We ran SevenNet-l3i5 (machine-learned potential) on a (010)-oriented surface of AlGaIn2As4 (space group Cm) (6.2 Å film) and found that its surface energy γ is 0.52 J m-2.

When the (100) surface of Pd2GeSi (space group P21) (4.9 Å film) is calculated with PBEsol, the average DOS within approximately ±0.2 eV of the Fermi level is 0.252 states/eV per atom.

We ran LDA (VWN) on a (001)-oriented film of Au2Ti (about 13 Å thick, with Hg for the outermost Au) and found that its calculated bandgap is 0.00 eV.

When a (001)-oriented surface of SnGeSi (space group C2/m) (10.6 Å film, hydrogen-capped) is calculated with PBEsol, the valence band maximum below the vacuum level is 4.65 eV.

When a (111)-oriented surface of Cs2TeCl6 (cesium tellurium chloride) (space group Fm-3m) (5.8 Å film) is calculated with HSE06@PBE, the calculated bandgap is 3.38 eV. Experiment gives bulk Cs2TeCl6 (Fm-3m) an optical gap of 3.15 eV (powder, 300 K, UV-vis absorption).

We ran PBE on a 2D form of GeCrTe3 and found that its valence band maximum below the vacuum level is 4.96 eV.

When a neutral germanium vacancy defect (site 8 of 8) in SiGe2 (space group P3m1) (36-atom cell, Ge-rich) is calculated with r²SCAN (remark: doubtful), the defect formation enthalpy ΔHf is 2.83 eV.

We ran PBE+D3(BJ) on a 2D form of SnSiS2Se2 (space group Pm) (2 layers) (remark: doubtful) and found that its electron affinity (EA) is 5.40 eV.